First-principles data

When the neutral Ta vacancy in TaMoN [No. 129] (24-site supercell, all Δμ = 0 relative to the elemental phases) is calculated with PET-OMat-S (machine-learned potential), the E_form is 2.51 eV.

We ran GGA-PBE on the neutral N vacancy (site 2 of 3) in W4MoN5 [No. 187] (40 atoms per supercell) and found that its mean radial displacement of the defect's first coordination shell (positive outward) is -0.052 Å and its max. displacement of host atoms is 0.115 Å.

We ran GGA-PBE on Pt and found that its volume per atom is 15.6 Å³/atom. Measurements on it find a volume of 15.08 Å³/atom (diffraction).

We ran GGA-PBE on the neutral Si vacancy (site 1 of 2) in TaSiC2 [No. 156] (32-site supercell, all Δμ = 0 relative to the elemental phases) and found that its E_form is 5.69 eV.

When epsilon-Ag3Sn [Pmmn] is calculated with DFT-LDA, the E_form is -0.04 eV/atom. Experimentally, it has a formation enthalpy of -18.76 kJ/mol (298.15 K, solid-state EMF at 327-427 K).

When the neutral Zn vacancy (site 3 of 3) in Mg2CdZn3S6 [No. 156] (36 atoms per supercell) is calculated with DFT-LDA, the mean radial displacement of the defect's first coordination shell (positive outward) is -0.067 Å and the max. displacement of host atoms is 0.377 Å.

When ZrCl4 [No. 13] is calculated with TPSS (remark: doubtful), the m_e* is 3.29 m_e.

When NaLuO2 [No. 141] is calculated with MACE-MPA-0 (machine-learned potential), the E_form is -3.01 eV/atom.

We ran HSE03 on SnSi3(11-20) surface [No. 156] (H-terminated 4.1 Å slab) and found that its conduction band minimum below the vacuum level is 2.62 eV.

When InGa2AlP4 [No. 38] is calculated with PW91, the m_e* is 0.20 m_e.

We ran PBEsol+U on CaWO4 [No. 141] and found that its volume per atom is 14.9 Å³/atom. In experiments on CaWO4 (I41/a), the volume is 13.03 Å³/atom (diffraction).

We ran HSE on 2H-Ge(10-10) surface (H-terminated 13.9 Å slab) and found that its calculated smallest valence-to-conduction band gap at the same k-point is 1.252 eV.

When a sheet of GeO is calculated with r²SCAN, the directional harmonic mean hole mass ⟨1/m_h*⟩⁻¹ is 2.463 m_e.

When the (11-20) surface of Ge4Si3C [P3m1] (7.5 Å film) is calculated with r²SCAN (remark: doubtful: the gap is so narrow that the bands may be crossed or inverted), the calculated smallest valence-to-conduction band gap at the same k-point is 0.324 eV.

We ran PET-OMat-S+D3(BJ) (machine-learned potential) on RuNiSi2 [No. 4] and found that its volume per atom is 11.9 Å³/atom.

We ran HSE06@PBE on the (010) surface of GeSiN2O [Cc] (11.3 Å film) and found that its calculated smallest valence-to-conduction band gap at the same k-point is 3.930 eV.